{"formula": "beta-InSe", "xc": "PBE+D3(BJ)", "shear modulus (Hill average) [GPa]": 14.11, "Young's modulus (Hill average) [GPa]": 36.00, "energy relative to the R3m structure [meV/atom]": 1.94, "Poisson's ratio (Hill average)": 0.276}
{"formula": "ScFeGe", "sg": "P-62m", "case": "spins ferromagnetic", "xc": "LDA", "density of states within about 0.4 eV of the Fermi level [states/eV per atom]": 1.028, "spin polarisation near the Fermi level [%]": -47.03, "largest spin moment on one atom [μB]": 1.630, "lab value": "ScFeGe (hexagonal Fe2P-type, P-62m): ordered moment 0.53 μB (single crystal, for Fe, 4 K, single-crystal neutron diffraction)"}
{"formula": "AlLiO₆Ti₂", "sg": "Pmm2, #25", "xc": "MACE-MPA-0 (machine-learned potential)", "remark": "doubtful: it relaxed to a cell whose proportions differ from the given one's by over 8%", "volume [Å³/atom]": 14.0}
{"formula": "CPd₄", "sg": "Pm3̄m, #221", "xc": "PET-OMat-S (machine-learned potential)", "lowest optical phonon at the zone centre (negative if imaginary) [cm⁻¹]": -117.8}
{"formula": "Al2PAs", "sg": "C2", "xc": "GGA-PBEsol", "hole mass (harmonic mean over directions) [m_e]": 0.277}
{"formula": "ordered Cd₀.₄Zn₀.₆S₀.₆Se₀.₄", "sg": "R3m, #160", "xc": "LDA", "mean electron effective mass [m_e]": 0.10}
{"formula": "sulvanite-type Cu3TaS4", "sg": "P-43m", "xc": "GGA-PBE", "lowest optical phonon at the zone centre (negative if imaginary) [cm⁻¹]": 82.75, "mean electronic relative permittivity": 6.035, "long-wavelength refractive index (mean over directions)": 2.457, "birefringence (extraordinary less ordinary index)": 0.000, "lab value": "Cu3TaS4 (P-43m): refractive index 2.45 (film, at 477 nm, optical interference fringes)"}
{"formula": "Al₃C₆Zr₄", "sg": "P6₃/mmc, #194", "case": "at 5 gigapascals", "xc": "r²SCAN", "lattice constant a [Å]": 3.324, "lattice constant c [Å]": 32.76, "density [g/cm³]": 5.487, "mean distance to the nearest neighbour [Å]": 2.153, "shortest distance from C to its first shell of neighbours [Å]": 1.919, "longest distance from C to its first shell of neighbours [Å]": 2.382}
{"formula": "TiCoSi", "sg": "Pnma", "xc": "LDA", "volume [Å³/atom]": 12.4}
{"formula": "Al₂Ni₅Pt", "sg": "R3̄m, #166", "xc": "PET-OMat-S (machine-learned potential)", "elastic constant C11 [GPa]": 292.1, "elastic constant C12 [GPa]": 149.2, "elastic constant C13 [GPa]": 118.6, "elastic constant C33 [GPa]": 324.5, "elastic constant C44 [GPa]": 28.74}
{"formula": "Pb2SSe", "sg": "P4/mmm", "case": "-1% uniaxial strain along [001]", "xc": "MACE-MPA-0 (machine-learned potential)", "volume [Å³/atom]": 28.6}
{"formula": "GeHfO₈Zr₂", "sg": "Imm2, #44", "xc": "GGA-PBEsol", "calculated band gap [eV]": 2.03}